First-principles data

* Li2Sn2S3 (space group C2/m): DFT-HSE06 calculated smallest direct band-gap energy Eg,dir 1.05 eV
* Ti2K2O5 (space group C2/m, No. 12): DFT-HSE06 calculated smallest direct band-gap energy Eg,dir 5.06 eV
* Ca2P2S6 (space group P2_1/c, No. 14): DFT-HSE06 calculated smallest direct band-gap energy Eg,dir 4.28 eV
* Cd2GeS4 (space group I-42m): DFT-HSE06 calculated smallest direct band-gap energy Eg,dir 3.12 eV, calculated fundamental gap including spin–orbit effects 3.00 eV, mass density 3.93 g/cc, formation energy ΔEcp relative to the most competing phases 1 meV/atom
* TiZrPb2O6 (space group I4mm, No. 107): DFT-HSE06 calculated smallest direct band-gap energy Eg,dir 3.87 eV, calculated fundamental gap including spin–orbit effects 3.12 eV
* Ag18Bi5TaSe18 (space group P1): DFT-HSE06 calculated smallest direct band-gap energy Eg,dir 0.72 eV
* Zn2Sn2As3P (space group C2): DFT-HSE06 calculated smallest direct band-gap energy Eg,dir 0.97 eV, calculated fundamental gap including spin–orbit effects 0.89 eV
* Sc2InSe4 (space group C2/m): DFT-HSE06 calculated smallest direct band-gap energy Eg,dir 2.10 eV
* Al2Sr3O6 (space group R-3m, No. 166): DFT-HSE06 calculated smallest direct band-gap energy Eg,dir 4.94 eV, calculated fundamental gap including spin–orbit effects 4.92 eV; vs measured: Al2Sr3O6 (Pa-3): band gap = 6.3 eV
* CuAg2PS4 (space group Pmn2_1, No. 31): DFT-HSE06 calculated smallest direct band-gap energy Eg,dir 2.22 eV, mass density 4.48 g/cc, formation energy ΔEcp relative to the most competing phases 20 meV/atom
* AlLiSe2 (space group Pna2_1, No. 33): DFT-HSE06 calculated smallest direct band-gap energy Eg,dir 4.22 eV, calculated fundamental gap including spin–orbit effects 4.10 eV; vs measured: band gap = 3.6 eV (powder, optical band gap)
* K2NiF4-type ZrSr2O4: DFT-HSE06 calculated smallest direct band-gap energy Eg,dir 4.95 eV
* MgSn2O5 (space group Cmcm): DFT-HSE06 calculated smallest direct band-gap energy Eg,dir 3.84 eV, calculated fundamental gap including spin–orbit effects 3.67 eV, mass density 5.49 g/cc, formation energy ΔEcp relative to the most competing phases 46 meV/atom
* CdCu2SiTe2Se2 (space group Fmm2, No. 42): DFT-HSE06 calculated smallest direct band-gap energy Eg,dir 1.18 eV, calculated fundamental gap including spin–orbit effects 1.06 eV
* thorite (ThSiO4): DFT-HSE06 calculated smallest direct band-gap energy Eg,dir 7.00 eV
* ZrMg4N4 (space group P-1, No. 2): r²SCANh calculated smallest direct band-gap energy Eg,dir 2.66 eV, mass density 3.55 g/cc, formation energy ΔEcp relative to the most competing phases 120 meV/atom
* Mg2BaO3 (space group Immm, No. 71): DFT-r2SCAN calculated smallest direct band-gap energy Eg,dir 4.03 eV
* CuAg3S2 (space group I4_1/a, No. 88): DFT-HSE06 calculated smallest direct band-gap energy Eg,dir 1.95 eV, calculated fundamental gap including spin–orbit effects 1.93 eV; vs measured: CuAg3S2 (jalpaite, I41/amd): optical gap = 1.05 eV (optical reflectance); CuAg3S2 (room-temperature tetragonal, I41/amd): band gap = 1.05 eV (powder, 300 K, diffuse reflectance)
* ZrAl2O5 (space group Cmcm, No. 63): DFT-HSE06 calculated smallest direct band-gap energy Eg,dir 6.63 eV
* ZnMg2S3 (space group Cc, No. 9): DFT-HSE06 calculated smallest direct band-gap energy Eg,dir 4.10 eV
* half-Heusler MgLiSb (space group F-43m, No. 216): DFT-r2SCAN calculated smallest direct band-gap energy Eg,dir 2.42 eV
* Li3BN2 (space group P42/mnm): DFT-r2SCAN calculated smallest direct band-gap energy Eg,dir 4.59 eV
* BeZn4S5 (space group I-4, No. 82): DFT-HSE06 calculated smallest direct band-gap energy Eg,dir 3.87 eV
* GaKSb4 (space group Pnma, No. 62): DFT-HSE06 calculated smallest direct band-gap energy Eg,dir 0.80 eV, calculated fundamental gap including spin–orbit effects 0.70 eV